Computed values

Within HSE06, as a correction to r²SCAN+rVV10, orthorhombic Ca2GeSe4(100) surface (space group Pnma) (against: water) (remark: about 0.6 eV less on a face of like energy) is found to have a HSE06 ionisation potential (IP) of 6.95 eV and a depth of the HSE06 conduction band minimum below the vacuum level of 4.18 eV.
The (116) surface of RbCuBeTe2 (space group I-4m2) was studied in HSE06, as a correction to r²SCAN+rVV10 (remark: a learned potential puts a cut that couldn't be used 0.06 J/m² lower; the crystal distorts in a learned potential), where its HSE06 ionisation potential (IP) equals 4.27 eV and its HSE06 electron affinity of the most stable surface equals 2.02 eV.
Within HSE06, as a correction to r²SCAN+rVV10, a (100)-oriented surface of orthorhombic tin oxide (SnO2) (space group Pnma) is found to have a HSE06 ionisation potential (IP) of 9.19 eV and a HSE06 electron affinity of the most stable surface of 6.12 eV. Experimentally, SnO2 (P42/mnm) has an electron affinity of 4.3 eV. Experimentally, SnO2 (rutile, P42/mnm) has an ionisation energy of 8.5 eV.
tetragonal LiMgBeAlTe4(110) surface (space group I-4) (against: water) was studied in HSE06, as a correction to r²SCAN+rVV10 (remark: from the mean of two faces 0.3 eV apart; about 0.5 eV less on a face of like energy), where its HSE06 ionisation potential (IP) equals 6.02 eV and its depth of the HSE06 conduction band minimum below the vacuum level equals 3.05 eV.
Within HSE06, as a correction to r²SCAN+rVV10, the (010) surface of AgCdGaTe3 (space group Cm) is found to have a HSE06 ionisation potential (IP) of 5.09 eV and a HSE06 electron affinity of the most stable surface of 4.25 eV.
Within HSE06, as a correction to r²SCAN+rVV10, a (011)-oriented surface of orthorhombic zinc chromium oxide (ZnCrO4) (space group Cmcm) is found to have a HSE06 ionisation potential (IP) of 8.90 eV and a HSE06 electron affinity of the most stable surface of 5.56 eV.
Within HSE06, as a correction to r²SCAN, monoclinic CrNb4V2SiO20(010) surface (space group P2) is found to have a HSE06 ionisation potential (IP) of 9.60 eV and a depth of the HSE06 conduction band minimum below the vacuum level of 6.99 eV.
Within HSE06, as a correction to r²SCAN+rVV10, orthorhombic GaVI2Br(010) surface (space group Cmcm) (against: Si) is found to have a HSE06 ionisation potential (IP) of 5.24 eV and a depth of the HSE06 conduction band minimum below the vacuum level of 2.45 eV.
A (01-12)-oriented surface of rhombohedral lanthanum silver oxide (LaAgO2) (space group R-3m) (against: InP) was studied in HSE06, as a correction to r²SCAN, where its HSE06 ionisation potential (IP) equals 5.72 eV and its depth of the HSE06 conduction band minimum below the vacuum level equals 1.49 eV.
monoclinic Cs3LiAgCuTeS2(10-2) surface (space group P21/m) was studied in HSE06, as a correction to r²SCAN+rVV10 (remark: about 0.9 eV less on a face of like energy; a learned potential puts a cut that couldn't be used 0.07 J/m² lower; the crystal distorts in a learned potential), where its HSE06 ionisation potential (IP) equals 2.45 eV and its HSE06 electron affinity of the most stable surface equals 0.60 eV.
monoclinic Ca2MgMn2(CN2)5(51-1) surface (space group C2/m) (against: CdTe) was studied in HSE06, as a correction to r²SCAN, where its HSE06 ionisation potential (IP) equals 5.07 eV and its depth of the HSE06 conduction band minimum below the vacuum level equals 0.94 eV.
tetragonal MnGeO4(100) surface (space group I41md) was studied in HSE06, as a correction to r²SCAN+rVV10, where its HSE06 ionisation potential (IP) equals 9.02 eV and its HSE06 electron affinity of the most stable surface equals 6.52 eV.